Calculated properties

1. H-type lanthanum pyrosilicate [No. 2], -1.5% uniaxial strain along [010]: r²SCAN computed minimum vertical band gap 5.429 eV
2. Al2 Ga2 N1 P3 [No. 156]: LDA (remark: doubtful: it includes the strain energy of another functional's geometry) ΔE_f -0.54 eV/atom
3. Al4 Sb4 Te1 Zn1 [No. 160]: r2SCANh computed minimum vertical band gap 1.999 eV
4. Ba1 Rh1 Si1 Sr1 [No. 160]: LDA near-Fermi-level density of states (DOS, window half-width ≈ 0.2 eV) 0.900 states/eV per atom
5. K1 La1 O6 Zr2 [No. 12]: r²SCAN computed E_g 4.27 eV
6. Cu4PbSiS4Se2 [Cm]: TASK near-Fermi-level density of states (DOS, window half-width ≈ 0.4 eV) 0.326 states/eV per atom
7. P3 S2 Se4 Zr6 [No. 12]: BEEF-vdW computed E_g 0.00 eV
8. F6 Sr1 W1 [No. 12]: BLYP (remark: doubtful: it includes the strain energy of another functional's geometry) ΔE_f -3.05 eV/atom
9. Al1 Cu4 Sc5 [No. 123]: PET-OMat-S (machine-learned potential) volume 17.6 Å³ per atom
10. Ba1 Bi2 Mg1 Zn1 [No. 36]: r²SCAN near-Fermi-level density of states (DOS, window half-width ≈ 0.2 eV) 0.036 states/eV per atom
11. TiVMo2O6 [R3]: LDA (remark: doubtful) magnetic moment 0.10 μB per atom
12. δ-dinickel silicide: r²SCAN lattice parameter along the a axis 4.942 Å, lattice parameter b 3.694 Å, lattice parameter c 7.005 Å, crystal density 7.555 g/cc, average nearest-neighbor distance 2.299 Å, distance from silicon to the closest atom in its first coordination shell 2.289 Å [experiment: a = 4.99, b = 3.72, c = 7.03 Å (diffraction, on the paper's own axes), density = 7.2 g/cm³ (290 K)]
13. Ag2BaNb2O7 [I4/mmm]: HSE06 computed E_g 2.76 eV
14. Ga1 Ni6 Ti1 [No. 123], +3.6% shear strain between [100] and [001]: r²SCAN near-Fermi-level density of states (DOS, window half-width ≈ 0.2 eV) 0.759 states/eV per atom, E_strain 6.285 meV per atom, shearing stress (τ) 4.993 GPa
15. As2 Ba2 Mg1 [No. 72]: MS0 m_e* 0.38 m_e
16. Hg3BeTe4 [R3m]: GGA-PBEsol crystal density 7.406 g/cc, average nearest-neighbor distance 2.672 Å, lattice parameter along the a axis 4.452 Å, lattice parameter c 43.95 Å, average distance from the Be site to its 4 nearest neighbors 2.586 Å